| compound | symmetry | system | measured | functional | remark | result |
|---|---|---|---|---|---|---|
| tetragonal NbFeNi₂ | P4/mmm, No. 123 | - | - | SCAN | - | density of states within about 0.4 eV of the Fermi energy 0.586 states/eV per atom; spin polarization near the Fermi level -70.48 %; largest atomic spin magnetic moment 1.803 μ_B |
| orthorhombic Cr₂Ru₃Rh₃Zn₄ | Pmmm, No. 47 | 1 + 1 superlattice | - | DFT (PBEsol) | - | mass per unit volume 10.39 g/cm^3; mean nearest-neighbour distance 2.532 Å; a-axis lattice constant 2.927 Å; lattice parameter b 5.886 Å; unit-cell parameter c 9.063 Å; average distance from Rh to its 8 nearest neighbors 2.579 Å |
| cubic Y₂AuMg | Fm3̄m, No. 225 | - | - | DFT (PBEsol) | - | density of states within about 0.4 eV of the Fermi energy 0.936 states/eV per atom |
| ZrSeHI | - | ultrathin sheet, two layers, turned 180°, Se over I | - | HSE06+D3 | - | calculated bandgap energy 0.90 eV |
| CrRu2Ga2 | I4/mmm | - | - | r2SCAN meta-GGA | - | V/N 13.7 Å^3/atom |
| 1T-PtSe2 | P-3m1 | - | a = 3.724, c = 5.062 Å (trigonal, C6), density = 9.53 g/cm³ | r²SCAN+D3(BJ) | - | a-axis lattice constant 3.732 Å; mass per unit volume 9.325 g/cm^3; mean nearest-neighbour distance 2.514 Å; average distance from Pt to its 6 nearest neighbors 2.514 Å |
| Ni4Si | Cmmm | - | - | SOGGA | - | density of states within about 0.4 eV of the Fermi energy 1.091 states/eV per atom |
| orthorhombic Ti₂CoRhCu₂ | Amm2, No. 38 | 1 + 1 superlattice | - | r2SCAN meta-GGA | - | ΔHf -0.35 eV atom⁻¹ |
| orthorhombic IrNi₃ | Imm2, No. 44 | - | - | HSE06 hybrid DFT | doubtful: it includes the strain energy of another functional's geometry | ΔHf 0.00 eV atom⁻¹ |
| hcp Al | P6₃/mmc, No. 194 | - | Al (Fm-3m): volume = 16.41 Å³/atom (diffraction) | PET-MAD-S 1.6 (machine-learned potential) | - | V/N 16.0 Å^3/atom |
| rhombohedral ScInSe₂ | R3m, No. 160 | - | - | SG4 | - | V/N 24.0 Å^3/atom |
| monoclinic Pb₂Mg₂Sn₂Te₃Se₃ | Pm, No. 6 | 1 + 1 superlattice | - | rMS-RPBEl | doubtful: the gap is so narrow that the bands may be inverted | effective mass of electrons 0.23 m_0 |
| 3R-TaS2 | R3m | - | - | r²SCAN+D3(BJ) | - | density of states within about 0.4 eV of the Fermi energy 0.611 states/eV per atom |
| tetragonal MnCuCo₄Sn₂ | P4/mmm, No. 123 | 1 + 1 superlattice | - | r²SCAN+SOC | - | density of states within about 0.4 eV of the Fermi energy 0.724 states/eV per atom; largest atomic spin magnetic moment 3.334 μ_B; maximum absolute site-resolved orbital moment m_orb 0.056 μ_B |
| orthorhombic Ta₂NiRh | Pmm2, No. 25 | 3 + 3 superlattice | - | DFT-LDA | - | density of states within about 0.4 eV of the Fermi energy 0.960 states/eV per atom |
| rhombohedral Sc₄Te₂SeS | R3m, No. 160 | 1 + 1 superlattice | - | PET-OMAD-S (machine-learned potential) | - | V/N 21.1 Å^3/atom |
| tetragonal Hf₂Zr₂C | P4/mmm, No. 123 | 1 + 1 superlattice | - | HSE06 hybrid DFT | - | density of states within about 0.4 eV of the Fermi energy 0.857 states/eV per atom |
| SrCuO2 | Cmcm | - | - | r2SCAN meta-GGA | - | V/N 14.2 Å^3/atom |
| orthorhombic Ca₂Pb₄Te₃Se₃ | Pmmm, No. 47 | 1 + 1 superlattice | - | HSE06 hybrid DFT | - | V/N 31.4 Å^3/atom |
| orthorhombic TiCrAu₁₀ | Pmmm, No. 47 | 1 + 1 superlattice | - | r2SCAN meta-GGA | - | average distance from Ti to its 12 nearest neighbors 2.880 Å |
| hexagonal ZrTe | P6̄m2, No. 187 | - | - | WC | - | ΔHf -1.00 eV atom⁻¹ |
| YZrCo2Al | Imm2 | - | - | HSE06 hybrid DFT | doubtful: it includes the strain energy of another functional's geometry | ΔHf -0.14 eV atom⁻¹ |
| orthorhombic IrSi | - | - | - | HSEsol | - | density of states within about 0.4 eV of the Fermi energy 0.283 states/eV per atom |
| MnCo | Cmcm | - | - | r2SCAN meta-GGA | - | density of states within about 0.4 eV of the Fermi energy 1.142 states/eV per atom |